DFT results

mBEEF run on ordered Cd0.5Zn0.5Se0.75Te0.25 in No. 5, (001)-plane biaxial strain: -1% (remark: doubtful: the result may have an error that comes from the set-up or the analysis) finished: mh* (harmonic average over directions) = 0.285 m₀
SevenNet-l3i5+D3(BJ) (machine-learned potential) run on C18Br6 in No. 43 finished: cell volume per atom = 20.2 Å3/atom [measured: volume 19.28 Å³/atom (150 K, diffraction)]
SG4 run on AgHBr2 in No. 140 finished: CBM effective mass = 0.19 m₀
r²SCAN-L run on CsCl-type cadmium(II) oxide, external pressure of 3 GPa finished: DOS near EF (about ±0.2 eV) = 0.327 states/eV per atom, Fermi-surface average of vF = 1.420 10⁵ m/s
SevenNet-l3i5 (machine-learned potential) run on La7O5F11 in No. 5 (remark: without LO-TO splitting) finished: highest optical phonon frequency at Γ = 515 1/cm
HSE06 run on GeSi8C in No. 160, lattice parameters set to SnSi8C values finished: DOS near EF (about ±0.2 eV) = 0.023 states/eV per atom
r²SCAN+D4 run on SiO2 (silicon dioxide) in No. 182, -1.6% [0001] uniaxial strain finished: mh* (harmonic average over directions) = 1.652 m₀, E(ε) − E(0) = 3.027 meV atom⁻¹, uniaxial stress (tension positive) = -3.713 GPa
PET-OMat-S (machine-learned potential) run on IrGa2Al6 in P-62m finished: single-crystal elastic constant C44 = 21.69 GPa, polycrystalline Poisson's ratio ν (Hill average) = 0.340, isotropic aggregate VP = 4.803 km/s, transverse sound velocity vt of the polycrystalline aggregate = 2.363 km/s, θD from elastic constants = 308.3 K
PBEsol+DMFT run on TiMnFeGa in P-43m finished: maximum PM-phase persistent d-shell moment = 2.374 Bohr magnetons, maximum equal-time d-shell moment = 2.921 Bohr magnetons
HSE06+D3 run on Hf4O4TeS3 in No. 25 finished: cell volume per atom = 14.0 Å3/atom
SCAN+rVV10 run on La8P4Se2S in No. 12, -2.4% [010] uniaxial strain finished: DOS near EF (about ±0.4 eV) = 0.529 states/eV per atom
PBEsol run on Pd2NiSi4 in No. 12, -0.8% [100] uniaxial strain (remark: doubtful: it relaxed to a cell whose proportions differ from the given one's by over 8%) finished: DOS near EF (about ±0.2 eV) = 0.334 states/eV per atom, E(ε) − E(0) = 0.174 meV atom⁻¹, uniaxial stress (tension positive) = -0.694 GPa
LC-ωPBE run on Hf2RuNiBi2 in No. 122 finished: cell volume per atom = 20.0 Å3/atom
r2SCAN run on Bi2Ge3O9 in P63/m, +1% biaxial strain in the (0001) plane finished: strain component in the direction normal to (0001) = -0.789 %
SevenNet-0 (machine-learned potential) run on LiOsCl6 in No. 148 finished: single-crystal elastic constant C44 = 7.55 GPa, polycrystalline Poisson's ratio ν (Hill average) = 0.308, isotropic aggregate VP = 2.784 km/s, transverse sound velocity vt of the polycrystalline aggregate = 1.466 km/s, θD from elastic constants = 170.6 K
SCAN run on LaPtSbO6 in No. 149 (remark: doubtful) finished: mh* (harmonic average over directions) = 2.163 m₀
r2SCAN run on ScGe3O6H3 in No. 160 finished: formation energy from the elements = -1.46 eV/atom
r2SCAN run on IrPt4Ag3 in No. 156 (remark: doubtful) finished: net magnetic moment μ = 0.14 μ_B/atom
r²SCAN+D3(BJ) run on LiNb13O33 in C2/m, +0.75% shear strain between [100] and [010] (remark: doubtful: the cells may differ in a second way, such as a distortion that only some of them made, so their differences needn't come from the stated change) finished: calculated minimum direct band gap = 2.696 eV
PBEsol run on Ti3Al3CN5 in No. 156 finished: cell volume per atom = 9.0 Å3/atom
rVV10 run on C6H6N2OSe2 in No. 4, lattice parameters set to C6H6N2OS2 values finished: calculated VBM–CBM gap = 0.97 eV
rVV10 run on VNb2WSe8 in No. 25 finished: lowest optical phonon frequency at Γ (imaginary shown as negative) = 19.71 1/cm
r2SCAN run on CoNiW2P4 in P-3m1, at 1.5 GPa finished: DOS near EF (about ±0.2 eV) = 0.307 states/eV per atom
PET-OMat-S (machine-learned potential) run on AlNb4Mo5 in P4/mmm finished: cell volume per atom = 16.7 Å3/atom
PBEsol run on rutile-type PdF2 in P42/mnm, started as Pnnm finished: cell volume per atom = 13.5 Å3/atom [measured: volume 13.64 Å³/atom (diffraction)]
PBEsol run on Cd2PtO4 in Cmmm finished: cell volume per atom = 14.2 Å3/atom
rev-vdW-DF2 run on SbS2 in C2/m, started as C2 finished: cell volume per atom = 23.4 Å3/atom
PBEsol run on Rb2Ge2Se5 in No. 14 finished: formation energy from the elements = -0.67 eV/atom
LDA run on Ba2Pt3CuSn4 in P-4m2, at 1.5 GPa finished: DOS near EF (about ±0.2 eV) = 0.511 states/eV per atom
HSEsol run on Pd5Cu3 in No. 123 finished: DOS near EF (about ±0.2 eV) = 0.416 states/eV per atom
CHGNet 0.3.0 (machine-learned potential) run on Sr2Al2O5 in No. 123 finished: single-crystal elastic constant C11 = 179.2 GPa, single-crystal elastic constant C12 = 185.7 GPa, single-crystal elastic constant C13 = 67.07 GPa, single-crystal elastic constant C33 = 196.0 GPa, single-crystal elastic constant C44 = 62.15 GPa
rev-vdW-DF2 run on Sn3S4Te2 in No. 156, (0001)-plane biaxial strain: +2% finished: calculated VBM–CBM gap = 0.00 eV